{"formula": "Rh8Pd", "sg": "I4/mmm", "xc": "r²SCAN", "formation enthalpy [eV per atom]": 0.03}
{"formula": "Ta2TiW3Mo10", "sg": "#47", "xc": "EAM (force field)", "bulk modulus B0 [GPa]": 263}
{"formula": "Hf2V2C3", "sg": "#12", "case": "point defect Zr_Hf, substituted fraction x = 1/10", "xc": "AM05", "density of electronic states g(E) within roughly 0.4 eV on either side of the Fermi level [states/eV per atom]": 0.423}
{"formula": "CrPS3Te", "sg": "C2/m", "case": "sheet, 2 layers", "xc": "HSE06", "effective mass of electrons [m₀]": 0.39}
{"formula": "BaBi2O4", "sg": "#166", "case": "isolated sheet, 1-layer slab", "xc": "r²SCAN+D3(BJ)", "EA [eV]": 1.47}
{"formula": "RbMgIrCl6", "sg": "#149", "xc": "TASK", "theoretical direct band gap [eV]": 2.960}
{"formula": "KCr5Se8", "sg": "C2/m", "case": "neutral Cr vacancy (site 2 of 3), 28-atom cell", "xc": "M06-SX", "remark": "doubtful", "theoretical ε(lowest unoccupied) − ε(highest occupied) [eV]": 0.000, "total spin moment ms of the cell [μB]": 24}
{"formula": "WPd3", "sg": "Fmmm", "xc": "HSE06", "theoretical E_gap [eV]": 0.00}
{"formula": "Ta2Nb3VC3", "sg": "#156", "case": "neutral point defect v_V, 36-atom supercell", "xc": "r²SCAN", "mean radial shift ⟨Δr⟩ of the defect's first neighbours (negative if inward) [Å]": 0.088, "max. displacement of host atoms [Å]": 0.117}
{"formula": "CaAuBi2", "sg": "#129", "case": "(101) slab, t_film = 12.6 Å", "xc": "PET-MAD-S 1.6 (machine-learned potential)", "surface energy per unit area [J/m²]": 0.45}
{"formula": "CoPd", "sg": "#187", "case": "(11-20) slab, t_film = 5.3 Å", "xc": "PBEsol", "surface energy per unit area [J/m²]": 2.12}
{"formula": "Fe2Al3Si", "sg": "#227", "case": "point defect Ga_Si, substituted fraction x = 1/4", "xc": "PBEsol", "density of electronic states g(E) within roughly 0.4 eV on either side of the Fermi level [states/eV per atom]": 0.608}
{"formula": "WB4 (tungsten tetraboride)", "sg": "#71", "xc": "r²SCAN", "formation enthalpy [eV per atom]": -0.12}
{"formula": "Co3PdNi2", "sg": "P3m1", "case": "(11-20) surface, 5.1 Å film", "xc": "SOGGA", "work function φ [eV]": 4.46}
{"formula": "MgVO3", "sg": "#63", "case": "point defect Mn_Mg, substituted fraction x = 1/6", "xc": "HISS", "theoretical largest eigenvalue gap in the neighborhood of the Fermi level [eV]": 5.010, "theoretical ε(lowest unoccupied) − ε(highest occupied) [eV]": 5.010, "total spin moment ms of the cell [μB]": 11, "highest spin moment of any atom [μB]": 4.248}
{"formula": "FePdSb4", "sg": "#14", "case": "(010) slab, t_film = 12.7 Å", "xc": "r²SCAN", "mean nearest-neighbour (NN) spacing [Å]": 2.533, "separation of the film's two opposite outermost atomic planes [Å]": 10.45, "shortest interatomic distance [Å]": 2.410}
{"formula": "CsNaC2", "sg": "Pbcm", "case": "neutral C vacancy (5-fold site), 32-atom cell, from the pure elements", "xc": "r²SCAN", "remark": "doubtful: a label or description may not fit the structure that was computed", "formation energy E_f [eV]": 3.54}
{"formula": "BaMgH4", "sg": "#63", "case": "(110) slab, t_film = 7.9 Å", "xc": "HSE06", "surface energy per unit area [J/m²]": 0.54}
{"formula": "Sr6As2PAt3", "sg": "#12", "xc": "PBEsol", "hole effective mass (harmonic mean over directions) [m₀]": 0.489, "Hill shear modulus [GPa]": 17.75, "Hill Young's modulus EH [GPa]": 44.35, "highest zone-center phonon frequency of the computed cell [cm⁻¹]": 227.3, "mixing enthalpy with respect to R-3m Sr2PAt and R-3m Sr2AsAt [meV per atom]": 0.443, "Hill-averaged Poisson ratio": 0.249}
{"formula": "V5Si", "sg": "#65", "xc": "r²SCAN", "cell volume per atom [Å³/atom]": 13.1}
{"formula": "TaNi9Sb2", "sg": "#123", "case": "point defect Ti_Ta, substituted fraction x = 1/4", "xc": "r²SCAN", "a-axis length [Å]": 3.669, "lattice constant c [Å]": 11.01, "average bond length at the dopant site (12 nearest neighbors) [Å]": 2.548, "ΔV/V (per-atom volumes) [%]": -0.479}
{"formula": "Cu3In", "sg": "I4/mmm", "case": "(100) surface, 7.6 Å film", "xc": "HSE06", "remark": "doubtful: it includes the strain energy of another functional's geometry", "surface energy per unit area [J/m²]": 1.18}
{"formula": "La2Pd6B", "sg": "P-3m1", "xc": "GAM", "theoretical E_gap [eV]": 0.00}
{"formula": "LaRhGa", "case": "(10-10) slab, ≈12-Å-thick layer with the outermost La substituted by Zr, indices in the ordered crystal's lattice basis", "xc": "PBEsol", "work function φ [eV]": 3.79}
{"formula": "BaYCu2Ge2", "sg": "#164", "case": "neutral point defect V_Y, 24-atom supercell", "xc": "r²SCAN", "density of electronic states g(E) within roughly 0.4 eV on either side of the Fermi level [states/eV per atom]": 0.457}
{"formula": "V2GaC", "sg": "#194", "case": "point defect F_C, substituted fraction x = 1/8", "xc": "HISS", "density of electronic states g(E) within roughly 0.4 eV on either side of the Fermi level [states/eV per atom]": 0.405}
{"formula": "Mg2SiO4 (magnesium orthosilicate)", "sg": "#36", "case": "point defect As_Si, substituted fraction x = 1/6", "observed": "undoped Mg2SiO4 (Pnma): optical gap = 8.4 eV (optical absorption and reflectivity)", "xc": "HSE06", "theoretical largest eigenvalue gap in the neighborhood of the Fermi level [eV]": 2.511, "theoretical ε(lowest unoccupied) − ε(highest occupied) [eV]": 1.380, "total spin moment ms of the cell [μB]": 1, "highest spin moment of any atom [μB]": 0.214}
{"formula": "Sc3Co2Zn", "sg": "#123", "xc": "r²SCAN", "density of electronic states g(E) within roughly 0.2 eV on either side of the Fermi level [states/eV per atom]": 0.492}
{"formula": "La2Au3Cu", "sg": "#25", "case": "neutral point defect Cu_Au (next to 3 Au), relative to the pure elements, supercell of 24 atoms", "xc": "PET-MAD-S 1.6 (machine-learned potential)", "formation energy E_f [eV]": 0.91}
{"formula": "ScMn6GaGe5", "sg": "P-6m2", "case": "neutral Ge vacancy (site 1 of 4), 39-atom cell", "xc": "r²SCAN", "remark": "doubtful", "total spin moment ms of the cell [μB]": 42.39}
{"formula": "ZnGaAsS", "sg": "#160", "case": "(11-20) slab, t_film = 5.9 Å", "xc": "r²SCAN", "ionization potential (IP) [eV]": 5.74}
{"formula": "ZrTiSiGe", "sg": "Pm", "case": "(010) surface, 9.2 Å film", "xc": "r²SCAN", "mean nearest-neighbour (NN) spacing [Å]": 2.554, "separation of the film's two opposite outermost atomic planes [Å]": 7.718, "shortest interatomic distance [Å]": 2.457}